Calculations on NiAs-type BaO in P63/mmc (at 8 GPa) with GGA-PBEsol (remark: doubtful: two programs disagree under PBEsol) yield a hole mass (harmonic mean over directions) of 1.030 m_e.
With GGA-PBEsol, we obtain for SrWO4 in I41/amd (on the lattice of BaWO4) a shear modulus (Hill average) of 16.82 GPa, a Young's modulus (Hill average) of 42.41 GPa, an elastic constant C11 of 52.74 GPa, an elastic constant C12 of 5.32 GPa and an elastic constant C13 of 20.52 GPa.
With r²SCAN, we obtain for plutonium trifluoride (PuF3) in P63/mmc (+2.4% uniaxial strain parallel to [11-20]) a magnetic moment of 1.25 μB per atom.
With r²SCAN, we obtain for CaPdSi in P21/c a formation energy of -0.82 eV per atom.
Calculations on K4InBrCl4 in Cm ((001) in-plane biaxial strain of +1.2%) with r²SCAN yield a longest distance from In to its first shell of neighbours of 3.267 Å and a strain normal to the (001) plane of -0.890 %.
With GGA-PBEsol, we obtain for ZrPdCuIn in F-43m a formation energy of -0.51 eV per atom.
Calculations on KFeO3 in Pm-3m (lattice fixed to that of KOsO3) with r²SCAN (remark: doubtful) yield an elastic constant C12 of 42.48 GPa and a Poisson's ratio (Hill average) of 0.168.
Calculations on RuPd2NiSi4 in Pm with optB88-vdW (remark: doubtful: it includes the strain energy of another functional's geometry) yield a formation energy of -0.43 eV per atom.
With HSE, we obtain for MoCrSb4 in Cm (+2.4% (001) biaxial strain, out-of-plane dimension fixed) a calculated band gap of 0.00 eV.
With SCAN, we obtain for SrY2Te4 in P2/m a calculated smallest direct gap of 1.046 eV.
Calculations on PtV2S6 in C2/m (-2% uniaxial strain parallel to [010]) with rVV10 yield a density of states within about 0.2 eV of the Fermi level of 0.197 states/eV per atom, an energy relative to the unstrained cell of 3.305 meV/atom and a uniaxial stress, positive in tension of -3.028 GPa.
With r²SCAN, we obtain for ordered BaHf0.5Zr0.5F6 in C222 (+1.5% (100) biaxial strain, out-of-plane dimension fixed) a calculated smallest direct gap of 7.097 eV.
Calculations on Hf5Mn4Cu in P4/mmm with r²SCAN (remark: doubtful) yield a lowest optical phonon at the zone centre (negative if imaginary) of 32.68 cm⁻¹.
Calculations on Mg2CdH6 in Fm-3m (lattice fixed to that of Mg2FeH6) with LDA (VWN) yield a density of states within about 0.2 eV of the Fermi level of 0.127 states/eV per atom.
With r²SCAN, we obtain for plutonium (Pu) in Fddd ((010) in-plane biaxial strain of +2.4%) a volume of 17.7 Å³ per atom. In the lab, unstrained Pu (P21/m) shows a volume of 20.03 Å³/atom (diffraction).
Calculations on ordered Pb3Si0.5Ge0.5O in P4/mmm with BEEF-vdW yield a volume of 25.9 Å³ per atom.
With r²SCAN+rVV10, we obtain for Nb3Mo2WC2N4 in Cm a formation energy of -0.64 eV per atom.
With r²SCAN, we obtain for B2Al10AsP7Sb4 in Cm a density of 3.318 g/cm³, a mean distance to the nearest neighbour of 2.334 Å, a lattice constant a of 39.42 Å, a lattice constant b of 3.879 Å, a lattice constant c of 7.100 Å and a β of the conventional cell of 99.33 °.
Calculations on Pb2MgSTeSe in Cm with GGA-PBEsol yield a volume of 26.7 Å³ per atom.
With HSE, we obtain for RhPd3 in Pmmn a density of states within about 0.2 eV of the Fermi level of 0.492 states/eV per atom, a spin polarisation near the Fermi level of -69.47 % and a largest spin moment on one atom of 1.678 μB.
With PET-OMat-S (machine-learned potential), we obtain for MnFeCoNi in R3m a volume of 10.7 Å³ per atom.
With HSE, we obtain for CaGe2S3 in P-3m1 a calculated band gap of 1.36 eV.
Calculations on ordered InAs0.125P0.375Sb0.5 in C2 with LAK yield a hole mass (harmonic mean over directions) of 0.118 m_e.
Calculations on HfTiVTe6 in P3m1 ((0001) in-plane biaxial strain of -0.8%) with LDA yield a magnetic moment of 0.13 μB per atom.